Computed values

We ran PBE+D3(BJ) on ordered NbS0.5Se1.5 in P-6m2 (under biaxial strain of +1.5% in the (0001) plane, other dimensions fixed) and found that its strain energy is 5.916 meV per atom and its avg. in-plane stress (+ = tension) is 2.916 GPa.
We ran rev-vdW-DF2 on ordered MoSe0.75Te1.25 in P3m1 and found that its heat of formation is -0.39 eV per atom.
When SnPb2S4 in Ama2 is calculated with PET-MAD-S 1.6 (machine-learned potential), the V/N is 27.0 Å³ per atom.
When CoFe6Mn in P4/mmm (0% unlike-species pairs, P4/mmm ordering) is calculated with r2SCAN+rVV10, the near-Fermi-level density of states (DOS, window half-width ≈ 0.4 eV) is 0.721 states/eV per atom, the spin polarization P close to the Fermi level is -30.34 % and the maximum spin magnetic moment on a single atom is 2.891 μ_B.
Experiment gives Fe (Im-3m) an ordered moment of 2.2 μB (for Fe, neutron scattering). We ran PBE on bcc Fe in Im-3m and found that its near-Fermi-level density of states (DOS, window half-width ≈ 0.2 eV) is 0.960 states/eV per atom, its mean magnitude of the group velocity on the Fermi surface is 3.958 10⁵ m/s, its spin polarization P close to the Fermi level is 47.48 % and its maximum spin magnetic moment on a single atom is 2.234 μ_B.
We ran PBEsol on HfTa3NbC5 in I4mm (-1.5% biaxial strain in the (100) plane) and found that its V/N is 11.0 Å³ per atom.
We ran PBEsol on NiCo4Si10 in I4/m and found that its a is 8.403 Å, its unit cell dimension c is 5.324 Å, its density ρ is 5.082 g/cm^3 and its average nearest-neighbor distance is 2.296 Å.
When Ti2AlAuO6 in Pmm2 (under 15 GPa pressure) is calculated with PBE (remark: doubtful), the electron effective mass is 2.05 m0.
When Mn5NiSnGe in Amm2 is calculated with r2SCAN, the near-Fermi-level density of states (DOS, window half-width ≈ 0.2 eV) is 0.727 states/eV per atom, the spin polarization P close to the Fermi level is -34.32 % and the maximum spin magnetic moment on a single atom is 3.265 μ_B.
We ran PBE+U on ordered EuCl0.4Br1.6 in P4/n and found that its total magnetic moment per atom is 2.33 μB per atom.
When ordered Mg0.25Cd0.25Zn0.5O in R3m (+0.75% (0001) biaxial strain) is calculated with PBE, the electron effective mass is 0.16 m0.
When ordered InTe0.5Se0.25S0.25 in P3m1 is calculated with MACE-MPA-0+D3(BJ) (machine-learned potential), the Voigt–Reuss–Hill shear modulus is 10.96 GPa, the modulus of elasticity (Hill average) is 28.38 GPa, the elastic stiffness constant C11 is 48.81 GPa, the elastic stiffness constant C12 is 18.25 GPa, the elastic stiffness constant C13 is 11.81 GPa and the elastic stiffness constant C33 is 32.46 GPa.
In the lab, HfSiO4 (hafnon, zircon type, I41/amd) shows a density of 7 g/cm³. We ran PBE on HfSiO4 in C2 and found that its density ρ is 3.673 g/cm^3, its average nearest-neighbor distance is 1.757 Å, its a is 9.248 Å, its lattice parameter b is 5.370 Å, its unit cell dimension c is 9.855 Å and its lattice angle β of the conventional cell is 91.69 °.
When NiPd in P-3m1 (-2% (0001) biaxial strain) is calculated with PBEsol, the near-Fermi-level density of states (DOS, window half-width ≈ 0.2 eV) is 1.896 states/eV per atom, the mean magnitude of the group velocity on the Fermi surface is 2.264 10⁵ m/s, the spin polarization P close to the Fermi level is -71.45 %, the maximum spin magnetic moment on a single atom is 0.781 μ_B, the strain energy is 10.57 meV per atom and the avg. in-plane stress (+ = tension) is -7.158 GPa.
We ran PBEsol on Sr3AsCl3 in Pm-3m (in the unit cell of Sr3PCl3) and found that its static ε_r is 10.0.
In experiments on unstrained MnI2 (CdI2 type, P-3m1), the ordered moment is 4.6 μB (for Mn, helimagnetic phase). When MnI2 in C2/m (ε = +1.6% along [010], all other strain components zero) is calculated with PBE, the maximum spin magnetic moment on a single atom is 4.230 μ_B.
We ran PBE on high quartz (SiO2) and found that its structural energy difference relative to the P6422 form is 0.00 meV per atom.
When Zr2N2S in P6_3/mmc (uniaxial strain ε = +3% along [1-100]) is calculated with r2SCAN, the static ε_r is 21.9.
When WNb2VO8 in Pm is calculated with r2SCAN, the total magnetic moment per atom is 0.22 μB per atom.
In experiments on Fe3Si (DO3, Fm-3m), the ordered moment is 2.23 μB (for Fe, D site, 8 nearest Fe neighbours, neutron diffraction). We ran PBEsol on Fe3Si in Pm-3n and found that its near-Fermi-level density of states (DOS, window half-width ≈ 0.2 eV) is 0.761 states/eV per atom, its spin polarization P close to the Fermi level is -7.05 % and its maximum spin magnetic moment on a single atom is 2.120 μ_B.
We ran HSE06@PBE on PdSe2O5 in C2/c and found that its calculated smallest valence-to-conduction band gap at the same k-point is 2.553 eV.
When CrAgO2 in C2/m is calculated with PBE+U, the maximum spin magnetic moment on a single atom is 2.921 μ_B.
We ran GFN1-xTB (tight binding) on MoSSe in P-6m2 (+1.5% (0001) biaxial strain) (remark: doubtful: it relaxed to a cell whose proportions differ from the given one's by over 8%) and found that its strain energy is 4.441 meV per atom and its avg. in-plane stress (+ = tension) is 2.426 GPa.
We ran HSE06 on PbBaPBr in Pmm2 and found that its calculated VBM–CBM gap is 0.72 eV.
We ran PBE+U on PbCo2Sb3O8 in Ama2 and found that its maximum spin magnetic moment on a single atom is 3.040 μ_B.
We ran HSE06@PBE on Sn2In2O7 in C2/m (under 6 GPa pressure) and found that its calculated VBM–CBM gap is 2.93 eV.
As measured, Ti0.5Zr0.5O2 (alloy, Pbcn) has a band gap of 3.65 eV (diffuse reflectance at room temperature). When ordered Ti0.5Zr0.5O2 in Cmmm is calculated with GW (G₀W₀@PBE), the calculated smallest valence-to-conduction band gap at the same k-point is 3.729 eV.
When B2 MgPd is calculated with r2SCAN, the heat of formation is -0.73 eV per atom.
Measurements on PdSe2 (Pbca) find a volume of 21.20 Å³/atom (diffraction). When pyrite-type PdSe2 is calculated with r2SCAN+rVV10, the V/N is 20.0 Å³ per atom.
When unstrained BaZr0.5Ti0.5O3 (alloy, Pm-3m) is measured, the band gap is 3.3 eV (diffuse reflectance). When ordered BaZr0.5Ti0.5O3 in Fm-3m (+2% (001) biaxial strain) is calculated with HSE03, the calculated VBM–CBM gap is 3.51 eV.
We ran PBEsol on ScBi2FeO6 in C2/m and found that its average distance from the Sc site to its 6 nearest neighbors is 2.034 Å.
We ran rigid-ion Morse (force field) on ZrSnCa2O6 in Fm-3m (under 15 GPa pressure) (remark: without LO-TO splitting) and found that its highest Γ-point phonon frequency is 1121 cm^-1.